DFT results

We ran r2SCAN+rVV10 on rhombohedral Cl₂Cu₂Te (R3) and found that its enthalpy of formation is -0.46 eV per atom. When Hg3CdSe4 (Pmn21) is calculated with r2SCANh, the enthalpy of formation is -0.41 eV per atom. When monoclinic O₅Sc₆ (C2/m) is calculated with DFT (r2SCAN), the enthalpy of formation is -2.85 eV per atom. When scheelite GeO₄Zr is calculated with r2SCAN+rVV10, the enthalpy of formation is -2.87 eV per atom. We ran DFT (r2SCAN) on U2Ge3Si3 (Pmmm) and found that its enthalpy of formation is -0.28 eV per atom. We ran DFT (r2SCAN) on NbGe (Fm-3m) (no spin) and found that its enthalpy of formation is -0.15 eV per atom. When Ti4SiC2 (Cmcm) is calculated with r2SCAN+rVV10, the enthalpy of formation is -0.90 eV per atom. We ran r2SCAN+rVV10 on BaAgPb4 (Cmcm) and found that its enthalpy of formation is -0.29 eV per atom. We ran DFT (r2SCAN) on hexagonal Al₉NaNi₂ (P6/mmm) and found that its enthalpy of formation is -0.30 eV per atom. We ran r2SCAN0 on Ca3MgO4 (Cmmm) and found that its enthalpy of formation is -3.07 eV per atom. We ran optB86b-vdW on monoclinic I₄KNbO (C2) and found that its enthalpy of formation is -1.22 eV per atom. We ran DFT (r2SCAN) on shandite Co₃S₂Sn₂ and found that its enthalpy of formation is -0.29 eV per atom. We ran DFT (r2SCAN) on orthorhombic CN₄Sr₄ (Pnma) and found that its enthalpy of formation is -0.84 eV per atom. We ran DFT (r2SCAN) on orthorhombic ordered Mg₀.₄Zn₀.₆ (Cmce) and found that its enthalpy of formation is -0.10 eV per atom. When rhombohedral AlO₂Pt (R3̄m) is calculated with DFT (r2SCAN), the enthalpy of formation is -2.20 eV per atom. We ran DFT (r2SCAN) on orthorhombic Ce₃Cu₄Ge₄ (Immm) and found that its enthalpy of formation is -0.61 eV per atom. We ran DFT (r2SCAN) on triclinic Ba₂₄O₃₆Sr₁₁Ti (P1) and found that its enthalpy of formation is -2.79 eV per atom. We ran DFT (r2SCAN) on triclinic Cu₁₂IrO₁₆P₃ (P1) and found that its enthalpy of formation is -1.06 eV per atom. We ran DFT (r2SCAN) on Cu24FeSn4W3S32 (I-42m) and found that its enthalpy of formation is -0.43 eV per atom. When trigonal Hg₆K₂Sn (P3̄m1) is calculated with DFT (r2SCAN), the enthalpy of formation is -0.23 eV per atom. When monoclinic Ag₁₆Ca₇CuSe₁₆ (Cm) is calculated with HSEsol, the enthalpy of formation is -0.87 eV per atom. We ran DFT (r2SCAN) on beta-Ga₂O₃ and found that its enthalpy of formation is -2.07 eV per atom. Experimentally, it has a formation enthalpy of -1089 kJ/mol (298 K, Kubaschewski thermochemical tables). We ran optB86b-vdW on orthorhombic PdS₂ (Pbca) and found that its enthalpy of formation is -0.31 eV per atom. When it is measured, the formation enthalpy is -18.7 kcal/mol (298 K). We ran hybrid DFT (HSE06) on orthorhombic O₄TiV (C222₁) and found that its enthalpy of formation is -2.88 eV per atom. We ran DFT (r2SCAN) on cubic Gd₂HgS₄ (Fd3̄m) and found that its enthalpy of formation is -1.72 eV per atom. When orthorhombic As₂Li₃Pt₃ (Cmcm) is calculated with DFT (r2SCAN), the enthalpy of formation is -0.63 eV per atom. We ran DFT (r2SCAN) on monoclinic Hg₂O₅Te (C2/c) and found that its enthalpy of formation is -0.73 eV per atom. When orthorhombic Cu₂GaY₃ (Cmcm) is calculated with r2SCAN+rVV10, the enthalpy of formation is -0.37 eV per atom. We ran DFT (r2SCAN) on orthorhombic Cl₃LiZn (Cmc2₁) and found that its enthalpy of formation is -1.66 eV per atom. We ran r2SCAN+U on triclinic FeO₈W₂Y (P1̄) and found that its enthalpy of formation is -2.48 eV per atom. We ran DFT (PBEsol) on hexagonal C₃GaV₄ (P6₃/mmc) and found that its enthalpy of formation is -0.60 eV per atom. We ran r2SCAN+rVV10 on tetragonal CdCu₂GeTe₄ (I4̄) and found that its enthalpy of formation is -0.19 eV per atom.